Within PET-MAD-S 1.6 (machine-learned potential), Cd6S5Se (space group #156) (remark: without LO-TO splitting) is found to have a top optical phonon of 299 cm⁻¹.

Within LDA (VWN), MnP-type CrP (+1.5% biaxial (001) strain at constant perpendicular cell length) is found to have a density of states within about 0.2 eV of the Fermi level of 0.866 states/eV per atom.

As measured, SrCl2 (Fm-3m) has a volume of 28.23 Å³/atom (diffraction). Within DFT-PBEsol, cubic SrCl2 (initial structure: fluorite) is found to have a volume of 27 Å³ per atom.

A freestanding sheet of WMoS4 (uniaxial strain of +2% in the sheet plane, transverse to the shortest primitive vector) was studied in DFT-PBEsol, where its transverse strain in the plane equals -0.406 %.

Within DFT-HSE06, cubic Rb2SiF6 (space group Fm-3m) (+1% uniaxial strain along [001], other dimensions held) is found to have a calculated smallest direct gap of 9.071 eV.

Within DFT-PBE, K2Sn2AsSb (space group #156) (-2% uniaxial strain parallel to [1-100]) (remark: doubtful: the gap is so narrow that the bands may be inverted) is found to have a hole mass (harmonic mean over directions) of 0.350 m_e.

YAlGa2N4 (space group Pm) was studied in DFT-PBE, where its energy of formation equals -0.8 eV per atom.

Within r2SCAN+rVV10, Sc2MnS4Cl2 (space group #139) (under +0.75% shear between [110] and [001]) is found to have a density of states within about 0.2 eV of the Fermi level of 0.572 states/eV per atom and a largest spin moment on one atom of 3.653 μB.

Within DFT-r2SCAN, PtNiCu2Al4 (space group #47) (+2% equibiaxial strain in (001)) is found to have a density of states within about 0.2 eV of the Fermi level of 0.224 states/eV per atom, an energy relative to the unstrained cell of 4.349 meV/atom and a mean in-plane stress, positive in tension of 2.889 GPa.

Hf2SnGeO8 (space group Cmmm) (-0.5% biaxial strain in the (001) plane) was studied in DFT-PBEsol, where its lattice constant a equals 6.611 Å, its lattice constant b equals 6.670 Å, its lattice constant c equals 6.265 Å, its density equals 8.130 g/cm³, its mean distance to the nearest neighbour equals 1.973 Å and its shortest distance from Sn to its first shell of neighbours equals 2.026 Å.

LiCuO (space group #139) was studied in WC (remark: doubtful), where its mean electron mass equals 0.62 electron masses.

A freestanding sheet of Mo3S5Te was studied in DFT-PBE, where its hole mass (harmonic mean over directions) equals 0.926 m_e.

Within DFT-PBE, VNbO4 (space group I-4m2) (spins alternating (110) planes) (remark: doubtful: it includes the strain energy of another functional's geometry) is found to have an energy relative to the ferromagnetic start of 165.8 meV per V atom.

LiHS (space group Ama2) was studied in AM05, where its energy relative to the Pcca structure equals 0.070 meV/atom.

Ni (under 4.5 GPa pressure) was studied in SevenNet-0 (machine-learned potential), where its enthalpy relative to the hcp structure equals -3.660 meV/atom.

PtBiTe (space group P213) (+0.5% biaxial strain in the (001) plane) was studied in DFT-PBE, where its volume equals 26 Å³ per atom.

Within DFT-r2SCAN, a freestanding sheet of CaH4HgO4 is found to have an electron affinity of 2.3 eV.

GaBN2 (space group #156) was studied in DFT (LDA), where its hole mass (harmonic mean over directions) equals 0.727 m_e.

A sheet of GaSe (+3% uniaxial strain in its plane, at right angles to a shortest lattice vector, other dimensions held) was studied in r2SCAN+D3(BJ)-ATM (remark: without LO-TO splitting), where its top optical phonon equals 305 cm⁻¹.

ZrTiPd2Si4 (space group Pm) (-2% biaxial strain in the (100) plane) was studied in SCAN, where its density of states within about 0.2 eV of the Fermi level equals 0.287 states/eV per atom.

Within HSE03, CuFeOSe (space group #156) (remark: not the ground state) is found to have a largest spin moment on one atom of 3.600 μB.

Within MACE-MPA-0 (machine-learned potential), Fe2CoPt3Ni2 (space group Pmm2) (remark: without LO-TO splitting) is found to have a top optical phonon of 233 cm⁻¹.

Experimentally, unstrained SnO2 (rutile, P42/mnm) has a highest zone-centre phonon of 782 cm⁻¹ (single crystal, B2g, Raman active). rutile SnO2 (+2.4% biaxial (110) strain at constant perpendicular cell length) was studied in PET-MAD-S 1.6 (machine-learned potential) (remark: without LO-TO splitting), where its top optical phonon equals 712 cm⁻¹.

Within DFT-PBEsol, GaAl2As3 (space group #119) (+2% strain along the [001] axis, no transverse cell relaxation) is found to have a hole mass (harmonic mean over directions) of 0.165 m_e, an energy relative to the unstrained cell of 2.936 meV/atom and a uniaxial stress, positive in tension of 2.123 GPa.

K2LiOs2O6 (space group #148) (-2.4% strain along the [0001] axis, no transverse cell relaxation) was studied in DFT-PBE, where its calculated band gap equals 0.0 eV.

Within HSE06@PBE, AuInI4 (space group #12) (under 1 GPa pressure) (remark: doubtful: the step to a band edge, which was taken from another method's bands, may not hold here) is found to have a calculated smallest direct gap of 0.990 eV.

Within DFT-PBE, K2AuInI6 (space group #123) (under 2 GPa pressure) is found to have a lattice constant a of 5.781 Å, a lattice constant c of 11.63 Å, a density of 4.920 g/cm³, a mean distance to the nearest neighbour of 3.083 Å, a shortest distance from Au to its first shell of neighbours of 2.890 Å and a longest distance from Au to its first shell of neighbours of 2.936 Å.

Within DFT-PBEsol, Zn2SSe (space group #115) (-2.4% equibiaxial strain in (001)) is found to have a static permittivity of 9.

Within HSE06@PBE, a sheet of GeSb2Se2Te2 (-2% uniaxial strain in its plane, at right angles to a shortest lattice vector) is found to have a calculated band gap of 0.8 eV.

cubic perovskite BaPbO3 was studied in DFT-PBEsol (remark: doubtful), where its density of states within about 0.2 eV of the Fermi level equals 0.138 states/eV per atom.

Within DFT-PBE, a freestanding sheet of BiSbSTe2 (strained -0.5% along both in-plane axes) is found to have an ionization potential of 5.2 eV.

NbMoS2Se2 (space group #187) was studied in rev-vdW-DF2, where its energy of formation equals -1.0 eV per atom.